DFT-PBEsol run on Zr-Ag-Cu-Al compound ZrAgCuAl (P4mm, No. 99) finished: bulk elastic modulus = 124 GPa
GFN1-xTB (tight binding) run on 3C-SiC finished: effective mass of electrons = 0.43 mₑ; vs experiment: electron mass 0.32 m_e (3C, conductivity)
DFT-PBEsol run on GeS (R3m, No. 160) finished: mean atomic volume = 19.2 Å^3/atom; vs experiment: GeS (Pnma): volume 20.48 Å³/atom (diffraction)
DFT-PBEsol run on cubic perovskite ZnKF₃ finished: effective mass of electrons = 0.44 mₑ
DFT-PBEsol run on loellingite FeAs₂, +3% uniaxial strain along [100] finished: longest center-to-vertex distance in the As coordination polyhedron = 2.546 Å, average strain perpendicular to the loading direction = -0.752 %
DFT-PBEsol run on hcp La, -2.25% biaxial strain in the (10-10) plane finished: calculated band gap = 0.00 eV; vs experiment: unstrained La (fcc, Fm-3m): band gap 0 eV (a metal, no gap)
DFT-r2SCAN run on V2C (P-3m1) (remark: doubtful) finished: orientationally averaged unscreened plasma frequency = 2.700 eV, ab-plane unscreened plasma frequency = 2.675 eV, ω_p ∥ c = 2.748 eV, direction-averaged resistivity scaling figure of merit (ρ_0λ) = 22.02 10⁻¹⁶ Ω m², in-plane ρλ product = 22.45 10⁻¹⁶ Ω m², ρ_0λ along c = 21.19 10⁻¹⁶ Ω m²
PET-OMAD-S (machine-learned potential) run on Y-Cu-Au compound Y₃Cu₂Au (P3̄m1, No. 164) finished: Voigt–Reuss–Hill shear modulus = 32.78 GPa, Young's modulus E in the Hill approximation = 86.38 GPa, maximum zone-centre vibrational frequency of the computational cell = 149.0 cm⁻¹, enthalpy of mixing ΔH_mix from the Pm3̄m end members YCu and YAu = 2.901 meV/atom, isotropic Poisson ratio (VRH) = 0.317, longitudinal sound speed in the polycrystalline material = 3.961 km s⁻¹
DFT-PBE run on ordered BaTe₀.₂₅S₀.₇₅ (Pm3̄m, No. 221) finished: enthalpy of mixing ΔH_mix from the Fm3̄m end members BaS and BaTe = 70.45 meV/atom
PET-OMat-S (machine-learned potential) run on zinc blende CdSe (F4̄3m, No. 216), at 4 GPa finished: mean atomic volume = 27.7 Å^3/atom; vs experiment: CdSe (P63mc) at ambient pressure: volume 28.05 Å³/atom (diffraction)
DFT-r2SCAN run on Ti-In compound TiIn₂ (P4/mmm, No. 123) finished: density of states within about 0.4 eV of the Fermi energy = 0.558 states/eV per atom, degree of spin polarisation around E_F = -5.01 %, maximum local spin moment = 0.679 μ_B
DFT (LDA) run on rock-salt MgS (Fm-3m) finished: calculated direct gap E_g,dir = 3.587 eV